Calculated properties

[r²SCAN] SrMg2Sb2 [P-3m1, #164]: volume = 30.4 Å³/atom; vs experimental value: volume = 29.96 Å³/atom (diffraction)